First-principles data

Q: What does PBEsol+SOC give for V2InO6 in C2/m?
A: The net spin moment is 0.11 Bohr magnetons per atom.

Q: What does AM05 give for ordered MnSi₀.₅Ge₀.₅ in No. 4?
A: The net spin moment is 0.48 Bohr magnetons per atom.
Measurements on MnSi0.5Ge0.5 (alloy, B20 cubic chiral, P213) find a saturation moment per atom of 0.5 μB (high-field magnetization).

Q: What does TASK give for MnMgCl₆ in No. 149?
A: The net spin moment is 0.38 Bohr magnetons per atom.

Q: What does mBJ give for RbCrTe2O8 in P-3?
A: The net spin moment is 0.25 Bohr magnetons per atom.

Task: estimate the MS-PBEl result for Co₄Fe₃Si in No. 139.
Answer: net spin moment 1.90 Bohr magnetons per atom

Task: estimate the DFT-PBEsol result for CoLaGe in No. 129 (collinear AFM, moments changing sign from one (001) plane to the next).
Answer: net spin moment 0.00 Bohr magnetons per atom

Task: estimate the DFT (r2SCAN) result for Rh₂MnSi in No. 225.
Answer: net spin moment 1.25 Bohr magnetons per atom

Task: estimate the EV93 result for Sr2MnGe2OS6 in P-421m (spins ferromagnetic).
Answer: net spin moment 0.42 Bohr magnetons per atom